We ran DFT (LDA) on GeScSbTe₄ (space group No. 119) (+1.5% uniaxial strain along [001]) and found that its cell volume per atom is 29.7 Å3/atom.

We ran DFT-PBE on intermetallic NbMoCo₆ (space group No. 187) (-1.5% uniaxial strain along [0001]) and found that its cell volume per atom is 11.6 Å3/atom.

When barium selenate (space group No. 216) (at 5 GPa) is calculated with DFT-PBEsol, the cell volume per atom is 16.6 Å3/atom. In the lab, BaSeO4 (Pnma) at ambient pressure shows a volume of 15.63 Å³/atom (293 K, diffraction).

We ran optB88-vdW on TaW2Ge3Si3 (space group I4mm) and found that its cell volume per atom is 15.1 Å3/atom.

We ran MS2 on strontium ruthenium sulfide (SrRuS₃) (space group No. 221) and found that its cell volume per atom is 21.2 Å3/atom.

When GeSi3C4 (space group R3m) (at 5 GPa) is calculated with PET-OMAD-S (machine-learned potential), the cell volume per atom is 10.9 Å3/atom.

We ran DFT-PBE on cadmium zinc selenide (CdZn₄Se₅) (space group No. 119) and found that its cell volume per atom is 25.5 Å3/atom.

We ran DFT-r2SCAN on PbSrHfSnO₆ (space group No. 47) and found that its cell volume per atom is 13.7 Å3/atom.

We ran DFT-PBE on elpasolite caesium lithium yttrium chloride (space group No. 225) (-2.4% uniaxial strain along [001]) and found that its cell volume per atom is 29.8 Å3/atom. In the lab, unstrained Cs2LiYCl6 (Fm-3m) shows a volume of 28.82 Å³/atom (diffraction).

When GeSi7 (space group P-43m) (-2.25% biaxial strain in the (001) plane) is calculated with SCAN, the cell volume per atom is 19.7 Å3/atom.

We ran DFT-PBEsol on tin tungsten oxide (SnWO₅) (space group No. 25) and found that its cell volume per atom is 12.8 Å3/atom.

When lead strontium tin oxide (PbSrSn₂O₆) (space group No. 123) is calculated with SevenNet-0 (machine-learned potential), the cell volume per atom is 14.0 Å3/atom.

We ran DFT-PBEsol on indium gallium aluminum phosphide (In₂GaAl₂P₅) (space group No. 160) (+1.2% uniaxial strain along [1-100]) and found that its cell volume per atom is 22.4 Å3/atom.

When SrHfSb₂Te₂ (space group No. 99) is calculated with DFT-PBE, the cell volume per atom is 29.1 Å3/atom.

When pyrite-type PtSb2 (space group Pa-3) is calculated with DFT-PBEsol, the cell volume per atom is 22.5 Å3/atom. As measured, PtSb2 (Pa-3) has a volume of 22.28 Å³/atom (diffraction).

When Mn₂OS (space group No. 11) is calculated with DFT-PBEsol, the cell volume per atom is 13.2 Å3/atom.

We ran DFT-PBEsol on yttrium aluminum nitride (Y₃AlN₄) (space group No. 65) (Cmmm order) and found that its cell volume per atom is 13.0 Å3/atom.

We ran DFT-PBE on yttrium indium nitride (YInN₂) (space group No. 123) (at 3 GPa) and found that its cell volume per atom is 13.8 Å3/atom.

We ran rSCAN on lutetium cobalt ruthenium boride (Lu₂CoRu₅B₄) (space group No. 65) (+2% biaxial strain in the (010) plane) and found that its cell volume per atom is 12.8 Å3/atom.

We ran GFN1-xTB (tight binding) on SC16 gallium monoarsenide and found that its cell volume per atom is 22.1 Å3/atom. In experiments on GaAs (F-43m), the volume is 22.59 Å³/atom (diffraction).

When high-temperature cubic Ni₃Sn is calculated with revPBE, the cell volume per atom is 13.3 Å3/atom. As measured, Ni3Sn (Fm-3m) has a volume of 13.37 Å³/atom (diffraction).

When GeSi₃ (space group No. 115) is calculated with GFN1-xTB (tight binding), the cell volume per atom is 22.6 Å3/atom.

We ran DFT-PBEsol on tantalum niobium tungsten carbide (TaNb₂WC₄) (space group No. 25) (+1.5% biaxial strain in the (001) plane) and found that its cell volume per atom is 11.3 Å3/atom.

We ran DFT-PBEsol on Sn₂Zn₃As₂O₂ (space group No. 139) and found that its cell volume per atom is 16.5 Å3/atom.

When platinum nickel germanide (PtNi₃Ge₄) (space group No. 6) is calculated with DFT-PBE, the cell volume per atom is 14.6 Å3/atom.

We ran DFT-PBEsol on hafnium niobium chromium nitride (Hf₃Nb₂Cr₃N₈) (space group No. 6) (+3% biaxial strain in the (100) plane) and found that its cell volume per atom is 10.5 Å3/atom.

When GaInPAs (space group No. 160) is calculated with GFN1-xTB (tight binding), the cell volume per atom is 24.4 Å3/atom.

We ran MACE-MPA-0 (machine-learned potential) on CuPt-ordered InGaP2 (space group R3m) (at 1.5 GPa) and found that its cell volume per atom is 23.4 Å3/atom.

We ran DFT-PBE on Zr₃SiO₈ (space group No. 10) and found that its cell volume per atom is 11.8 Å3/atom.

We ran MACE-MPA-0 (machine-learned potential) on tantalum vanadium niobium oxide (Ta₂VNbO₁₀) (space group No. 38) (at 10 GPa) and found that its cell volume per atom is 15.1 Å3/atom.

We ran DFT-PBEsol on intermetallic CdYPd (space group No. 189) and found that its cell volume per atom is 21.0 Å3/atom.

We ran DFT-PBEsol on Zr₂NbCN₂ (space group No. 6) and found that its cell volume per atom is 12.5 Å3/atom.